We ran PBEsol on Fe₃PtPd₄ in P4/mmm, no. 123 (using the Fe₃PtNi₄ cell parameters) and found that its density of states within about 0.2 eV of the Fermi level is 0.865 states/eV per atom, its spin polarisation near the Fermi level is -38.92 % and its largest spin moment on one atom is 2.762 μB.
When Co in Fd-3m is calculated with LDA, the density of states within about 0.2 eV of the Fermi level is 1.560 states/eV per atom, the spin polarisation near the Fermi level is -58.82 % and the largest spin moment on one atom is 1.649 μB. Measurements on Co (phase not stated) find an ordered moment of 1.71 μB (for Co, net of 3d and 4s parts, neutron diffraction).
When SiSn in I4̄m2, no. 119 is calculated with PBE, the density of states within about 0.2 eV of the Fermi level is 0.414 states/eV per atom and the mean Fermi velocity is 12.26 10⁵ m/s.
We ran PBE on Ta₂S₅ in Cmmm, no. 65 and found that its density of states within about 0.2 eV of the Fermi level is 0.542 states/eV per atom.
When Co₃Pd in R3̄m, no. 166 (-1% equibiaxial strain in (0001)) is calculated with PBEsol, the density of states within about 0.2 eV of the Fermi level is 1.102 states/eV per atom, the mean Fermi velocity is 3.051 10⁵ m/s, the spin polarisation near the Fermi level is -70.02 %, the largest spin moment on one atom is 1.726 μB, the energy relative to the unstrained cell is 3.570 meV/atom and the mean in-plane stress, positive in tension is -5.045 GPa.
We ran PBEsol on W₇Re in P4̄m2, no. 115 (remark: doubtful) and found that its density of states within about 0.2 eV of the Fermi level is 0.538 states/eV per atom.
When TaAg3 in Pm-3m (-1.5% uniaxial strain along [111]) is calculated with LAK, the density of states within about 0.2 eV of the Fermi level is 1.623 states/eV per atom.
We ran PBE on rutile MoO₂ in P4₂/mnm, no. 136 (P = 5 GPa, initial space group P4̄21m) and found that its density of states within about 0.2 eV of the Fermi level is 0.322 states/eV per atom, its spin polarisation near the Fermi level is 58.60 %, its largest spin moment on one atom is 1.121 μB and its enthalpy relative to the rutile structure is 0.000 meV/atom.
We ran r²SCAN on ZrTiSi₂ in P2₁/m, no. 11 and found that its density of states within about 0.2 eV of the Fermi level is 0.266 states/eV per atom.
When Mn2PtNi5 in Pmmm (-1% uniaxial strain along [100]) is calculated with WC, the density of states within about 0.2 eV of the Fermi level is 1.098 states/eV per atom, the spin polarisation near the Fermi level is 15.14 % and the largest spin moment on one atom is 3.080 μB.
When AuCu₃Sn₄ in P3̄m1, no. 164 (applied [112̄0]–[11̄00] shear of +2.4%) is calculated with LDA, the density of states within about 0.2 eV of the Fermi level is 0.354 states/eV per atom.
When KCuF3 in Pm-3m is calculated with LDA, the density of states within about 0.2 eV of the Fermi level is 0.336 states/eV per atom.
When TiNbSi₂ in Pmmm, no. 47 is calculated with PBE, the density of states within about 0.2 eV of the Fermi level is 0.582 states/eV per atom and the mean Fermi velocity is 4.651 10⁵ m/s.
We ran PBE on SnMoSe4 in P-3m1 (remark: doubtful) and found that its density of states within about 0.2 eV of the Fermi level is 0.287 states/eV per atom.
We ran PBEsol on W₃Pt in Pm3̄m, no. 221 (using the Ni₃Pt cell parameters) and found that its density of states within about 0.2 eV of the Fermi level is 0.573 states/eV per atom and its mean Fermi velocity is 8.526 10⁵ m/s.
We ran LDA on MnCo₂Pd in P4mm, no. 99 (remark: doubtful: it relaxed to a cell whose proportions differ from the given one's by over 8%) and found that its density of states within about 0.2 eV of the Fermi level is 1.385 states/eV per atom, its mean Fermi velocity is 2.592 10⁵ m/s, its spin polarisation near the Fermi level is -32.85 % and its largest spin moment on one atom is 1.515 μB.
When TaW₂Mo₂C₅ in P3m1, no. 156 is calculated with PBEsol, the density of states within about 0.2 eV of the Fermi level is 0.291 states/eV per atom.
We ran PBEsol on NbN in Fm-3m and found that its density of states within about 0.2 eV of the Fermi level is 0.433 states/eV per atom, its mean Fermi velocity is 9.002 10⁵ m/s, its shear modulus (Hill average) is 136.9 GPa, its Young's modulus (Hill average) is 361.8 GPa, its elastic constant C11 is 716.2 GPa and its elastic constant C12 is 146.4 GPa. As measured, NbN (Fm-3m) has a shear modulus of 165 GPa (Voigt average of elastic constants measured by neutron scattering), a Young's modulus of 360 GPa (cubic, 298 K), a C11 of 608 GPa (295 K, neutron scattering) and a C12 of 134 GPa (295 K, neutron scattering).
We ran PBEsol on Ti₂MoN₃ in P3̄m1, no. 164 and found that its density of states within about 0.2 eV of the Fermi level is 0.511 states/eV per atom.
We ran r²SCAN+rVV10 on TaNbS₂Te₂ in P6̄m2, no. 187 (+1.5% equibiaxial strain in (0001)) and found that its density of states within about 0.2 eV of the Fermi level is 0.802 states/eV per atom.
We ran PBE+SOC on NaCl-type InSe (external pressure of 1 GPa) and found that its density of states within about 0.2 eV of the Fermi level is 0.522 states/eV per atom.
When In₃Te₂S in P3̄m1, no. 164 is calculated with LDA, the density of states within about 0.2 eV of the Fermi level is 0.460 states/eV per atom.
When PbTiN₂ in R3̄m, no. 166 (external pressure of 8 GPa) is calculated with PBE, the density of states within about 0.2 eV of the Fermi level is 0.144 states/eV per atom.
When TaPt2Te6 in C2/m (at 4.5 GPa) is calculated with rev-vdW-DF2, the density of states within about 0.2 eV of the Fermi level is 0.503 states/eV per atom.
We ran revPBE on α-TiPd and found that its density of states within about 0.2 eV of the Fermi level is 1.203 states/eV per atom and its mean Fermi velocity is 2.853 10⁵ m/s.
We ran PBEsol on AgIn in Pm, no. 6 (+1.6% equibiaxial strain in (001)) (remark: doubtful: this method may have relaxed the cell to another structure than the given one) and found that its density of states within about 0.2 eV of the Fermi level is 0.306 states/eV per atom.
We ran PBEsol on Ag₂CoBi in Fm3̄m, no. 225 (remark: doubtful) and found that its density of states within about 0.2 eV of the Fermi level is 1.486 states/eV per atom, its mean Fermi velocity is 1.830 10⁵ m/s and its spin polarisation near the Fermi level is -80.37 %.
We ran r²SCAN on CoPt₂Ni in Cm, no. 8 and found that its density of states within about 0.2 eV of the Fermi level is 0.903 states/eV per atom, its mean Fermi velocity is 3.357 10⁵ m/s, its spin polarisation near the Fermi level is -67.29 % and its largest spin moment on one atom is 2.083 μB.
When PtNi₃Al₄ in R3, no. 146 (under uniaxial strain of +1% in the [0001] direction) is calculated with r²SCAN+rVV10, the density of states within about 0.2 eV of the Fermi level is 0.241 states/eV per atom.
When Na2CdSi in F-43m is calculated with PBE+SOC (remark: doubtful), the density of states within about 0.2 eV of the Fermi level is 0.062 states/eV per atom.
When Ta₂Ag in P3̄m1, no. 164 is calculated with PBEsol+SOC, the density of states within about 0.2 eV of the Fermi level is 0.780 states/eV per atom and the mean Fermi velocity is 4.608 10⁵ m/s.
We ran LDA on α-MnTe in P6₃/mmc, no. 194 (under uniaxial strain of -4.5% in the [0001] direction) (remark: doubtful) and found that its density of states within about 0.2 eV of the Fermi level is 0.413 states/eV per atom.